DFT results

Q: What does OFR2 give for the Co-Sn compound Co7Sn (space group Fm-3m, No. 225)?
A: The atomic volume is 12 A^3/atom.

Q: What does DFT-PBEsol give for the Mo-Pt-Ni compound MoPt4Ni3 (space group I4/mmm, No. 139) (at 6 GPa)?
A: The electronic density of states near the Fermi level (within about 0.2 eV) is 1.312 states/eV per atom.

Q: What does PBEsol+SOC give for AuIn (space group P4/mmm)?
A: The electronic density of states near the Fermi level (within about 0.2 eV) is 0.378 states/eV per atom and the Fermi-surface average of vF is 10.84 10⁵ m/s.

Q: What does DFT-HSE06 give for Y3Li4Ge4 (space group Immm) (on the lattice of Y3Cu4Ge4)?
A: The electronic density of states near the Fermi level (within about 0.4 eV) is 0.184 states/eV per atom.

Task: estimate the GAM result for K3TeO3F3 (space group R3, No. 146).
Answer: effective mass of electrons 0.78 m0

Task: estimate the DFT-PBEsol result for Fe4N3 (iron nitride) (space group I4/mmm, No. 139).
Answer: density 7.392 g/cm3, mean nearest-neighbour distance 1.946 angstrom, a-axis lattice constant 3.927 angstrom, length of lattice vector c 7.731 angstrom and average Fe-site bond length (first coordination sphere) 1.963 angstrom

Q: What does MACE-MPA-0+D3(BJ) (machine-learned potential) give for Cs3ReO4 (space group Imm2)?
A: The atomic volume is 25 A^3/atom.

Task: estimate the MACE-MPA-0 (machine-learned potential) result for the Ca-La-Ni-Pb compound CaLaNi2Pb2 (space group P-3m1, No. 164) (remark: without LO-TO splitting).
Answer: maximum zone-center phonon frequency (no LO-TO splitting) 179 cm-1

Task: estimate the DFT-PBEsol result for LaNiCuSi2 (space group P4/nmm) (+1% biaxial strain in the (001) plane).
Answer: atomic volume 16 A^3/atom

Q: What does TASK give for LiSr2AuO4 (space group P4/mmm) (+2% biaxial strain in the (001) plane, other dimensions held)?
A: The calculated minimum direct band gap is 2.117 eV.

Q: What does DFT-HSE06 give for Ir2NiCu2Al5 (space group Cm) (+3% biaxial strain in the (010) plane)?
A: The calculated band-gap energy is 0.0 eV.

Task: estimate the PET-OMat-S (machine-learned potential) result for the Ir-Au compound IrAu3 (space group Pm-3m, No. 221).
Answer: atomic volume 17 A^3/atom

Task: estimate the DFT-HSE06 result for Na2MgZrSeS3 (space group Pm, No. 6).
Answer: effective mass of electrons 0.51 m0

Q: What does DFT-r2SCAN give for TaNb2Co2Al7 (space group Cm) (+1.5% uniaxial strain along [010], other dimensions held)?
A: The electronic density of states near the Fermi level (within about 0.4 eV) is 0.620 states/eV per atom, the ΔE vs. the undeformed cell is 3.215 meV per atom and the axial stress under uniaxial loading (tensile positive) is 4.691 GPa.

Q: What does DFT-r2SCAN give for Ca2MgMoO6 (calcium magnesium molybdenum oxide) (space group C2/m, No. 12)?
A: The strong-absorption edge at α = 10 × 10⁴ cm⁻¹ is 3.235 eV, the optical reflectance for 589 nm light is 18.05 %, the real refractive index (589 nm) is 2.478, the optical constant k at λ = 589 nm is 0.000, the real refractive index (193 nm) is 1.611 and the optical constant k at λ = 193 nm is 0.085.

Q: What does DFT-PBEsol give for Hf3SnO8 (hafnium tin oxide) (space group R-3m, No. 166)?
A: The atomic volume is 11 A^3/atom.

Experiment gives CdSe (P63mc) a volume of 28.05 Å³/atom (diffraction).
Q: What does DFT (LDA) give for CdSe (space group P63/mmc)?
A: The atomic volume is 26 A^3/atom.

Task: estimate the r²SCAN+rVV10 result for LiLa2FeO6 (space group R-3) (-2% biaxial strain in the (11-20) plane) (remark: not the ground state).
Answer: maximum site-projected spin moment 2.422 Bohr magnetons, ΔE vs. the undeformed cell 7.779 meV per atom and average in-plane stress (tensile positive) -5.960 GPa

Task: estimate the r²SCAN+D3(BJ) result for SnPt2S2Se4 (space group P3m1) (+1.5% uniaxial strain along [0001]).
Answer: atomic volume 22 A^3/atom

Q: What does DFT (LDA) give for CoPdAs (cobalt palladium arsenide) (space group P4/nmm, No. 129) (remark: doubtful: it includes the strain energy of another functional's geometry)?
A: The ΔEf is -0.4 eV atom⁻¹.

Task: estimate the PET-MAD-S 1.6 (machine-learned potential) result for RbLiSnF6 (rubidium lithium tin fluoride) (space group P312, No. 149).
Answer: atomic volume 17 A^3/atom

Q: What does DFT-PBEsol give for Sr2SiCN4 (space group C2/m, No. 12) (-0.8% biaxial strain in the (001) plane)?
A: The a-axis lattice constant is 11.21 angstrom, the lattice parameter b is 3.955 angstrom, the length of lattice vector c is 6.701 angstrom, the density is 3.179 g/cm3, the mean nearest-neighbour distance is 1.700 angstrom and the shortest C–neighbor distance in the first coordination shell is 1.241 angstrom.

Q: What does DFT-PBEsol give for the Sc-Cu-Ga compound Sc2Cu9Ga (space group P4/mmm, No. 123)?
A: The calculated band-gap energy is 0.0 eV.

Task: estimate the DFT-r2SCAN result for Ba2La2O5 (barium lanthanum oxide) (space group P21/c, No. 14) (+0.75% biaxial strain in the (001) plane).
Answer: ΔE vs. the undeformed cell 0.670 meV per atom and average in-plane stress (tensile positive) 0.964 GPa